First-principles data

crystal; symmetry; case; method; remark; result; lab value
CsK2Zn3As3; P-62m; -; HSEsol; -; atomic volume 27.4 Å3/atom; -
monoclinic copper cobalt iron sulfide (CuCo2FeS4); C2, monoclinic; -; r2SCANh; -; ΔH_f -0.65 eV per atom; -
tetragonal francium strontium antimonide (FrSrSb); P4/nmm, tetragonal; -; r2SCAN+rVV10, harmonic; -; "lowest Γ-point optical phonon frequency (r2SCAN, negative if imaginary) 31 cm-1; maximum Γ-point phonon frequency ω_max (r²SCAN, no non-analytic term correction) 140 cm-1; DFT (r2SCAN) frequency of the lowest-lying period-doubling lattice mode (imaginary taken as negative) 13 cm-1; r²SCAN minimum phonon frequency (negative if imaginary, otherwise set to 0) 0 cm-1; highest lattice vibrational frequency from the r2SCAN meta-GGA 154 cm-1; r²SCAN mean phonon frequency 75 cm-1"; -
rhombohedral lithium dysprosium sulfide (Li3DyS3); R-3, rhombohedral; -; r2SCAN meta-GGA; 4f levels left out; calculated E_gap 3.43 eV; -
rhombohedral Mn2FeSbO6; R3, rhombohedral; transition: Curie; r2SCAN linear response, Monte Carlo; -; T_C from linear-response J_ij 394 K; -
tetragonal Cs-Li-Pt compound CsLiPt; P4/nmm, tetragonal; -; HSE06 hybrid DFT; -; calculated E_gap 1.47 eV; -
monoclinic NaLaScNbO6; C2/m, monoclinic; -; r2SCAN meta-GGA; -; magnetic moment 0.00 μB per atom; -
tetragonal KAgCl2 (potassium dichloroargentate); I41/amd, tetragonal; -; HSE06 hybrid DFT; -; calculated E_gap 3.88 eV; -
monoclinic sodium ruthenium osmium oxide (Na2RuOsO6); P21/c, monoclinic; -; r2SCAN meta-GGA; -; ΔH_f -1.42 eV per atom; -
orthorhombic ScOF (scandium oxyfluoride); Pmmn, orthorhombic; -; HSE06+D3; -; magnetic moment 0.00 μB per atom; -
monoclinic Na2Li2TeO5; C2/m, monoclinic; -; r2SCAN+rVV10; -; magnetic moment 0.00 μB per atom; -
orthorhombic K-Pt-Bi compound K2PtBi2; Cmcm, orthorhombic; -; r2SCANh; -; magnetic moment 0.00 μB per atom; -
monoclinic thallium zirconium sulfide (Tl2ZrS3); P21/m, monoclinic; -; rev-vdW-DF2; -; atomic volume 25.5 Å3/atom; volume = 25.30 Å³/atom (293 K, diffraction)
Tl2CuBrF3; Aea2; -; r2SCAN meta-GGA; -; atomic volume 21.3 Å3/atom; -
Sc6NiTe2; P-62m; -; DFT (PBE); -; magnetic moment 0.00 μB per atom; -
ScHO; F-43m; -; r2SCAN+rVV10; -; "theoretical density 3.54 g/cc; ΔE vs. competing phases 24 meV/atom; E_coh per atom 5.56 eV per atom"; -